Q: What does PBEsol give for ZnCuAl [Ama2]?
A: The V/N is 13.3 Å^3/atom.

Task: estimate the rev-vdW-DF2 result for TaPtAl [Imma].
Answer: mean density of states in a window of roughly ±0.2 eV centred on EF 0.570 states/eV per atom

Task: estimate the r2SCAN result for Zn2SSe [P-4m2].
Answer: computed bandgap energy 2.17 eV

Q: What does HISS give for Pd3Au [I4/mmm] (under 4 GPa) (remark: doubtful: it relaxed to a cell whose proportions differ from the given one's by over 8%)?
A: The computed bandgap energy is 0.00 eV.

Task: estimate the HSE06 result for zircon-type ScVO4 [I41/amd].
Answer: computed bandgap energy 4.23 eV
In the lab, it shows an optical gap of 3.49 eV (77 K, lowest band of the luminescence excitation spectrum).

Task: estimate the optB88-vdW result for LaCu2ZnHg [F222].
Answer: mean density of states in a window of roughly ±0.4 eV centred on EF 0.574 states/eV per atom

Q: What does PBEsol give for Al4GaPAs4 [R3m]?
A: The hole effective mass (harmonic mean over directions) is 0.206 m₀.

Q: What does PBEsol+SOC give for Cs2SrH4 [I4/mmm]?
A: The formation energy per atom is -0.34 eV per atom.

Q: What does HISS give for HgHfCl6 [R-3] (uniaxially strained by +1.5% along [0001])?
A: The computed lowest direct band-gap energy E_dir is 3.958 eV.

Task: estimate the r2SCAN result for Ti4MoCu3 [P4mm].
Answer: V/N 14.6 Å^3/atom

Q: What does PBEsol give for MoPd2 [R-3m]?
A: The mean density of states in a window of roughly ±0.2 eV centred on EF is 1.055 states/eV per atom, the mean magnitude of the group velocity on the Fermi surface is 4.204 10⁵ m/s, the directionally averaged bare plasma frequency is 6.877 eV, the ab-plane unscreened plasma frequency is 7.611 eV, the Drude plasma energy ħω_p along the c axis is 5.101 eV and the direction-averaged resistivity scaling figure of merit (ρ0λ) is 6.172 10⁻¹⁶ Ω m².

Q: What does GAM give for divanadium carbide (V2C) [R-3m] (cell parameters taken from Mo2C)?
A: The mean density of states in a window of roughly ±0.2 eV centred on EF is 1.073 states/eV per atom, the mean magnitude of the group velocity on the Fermi surface is 1.840 10⁵ m/s, the directionally averaged bare plasma frequency is 2.608 eV, the ab-plane unscreened plasma frequency is 2.499 eV, the Drude plasma energy ħω_p along the c axis is 2.812 eV and the direction-averaged resistivity scaling figure of merit (ρ0λ) is 13.28 10⁻¹⁶ Ω m².

Task: estimate the PBEsol result for Pb3Zn2S5 [R-3m].
Answer: V/N 21.4 Å^3/atom

Q: What does PET-OMAD-S (machine-learned potential) give for Ga3AlAsSb3 [P3m1]?
A: The V/N is 27.2 Å^3/atom.

Task: estimate the LDA result for B3 magnesium selenide.
Answer: ν_VRH 0.362, speed of sound (longitudinal, polycrystalline) 4.606 km/s, transverse wave speed cT in a polycrystalline solid 2.144 km/s and θD from the mean sound velocity 244.8 K

Q: What does PBEsol give for Nb2NiPt3 [C2]?
A: The bulk modulus B0 is 260 GPa.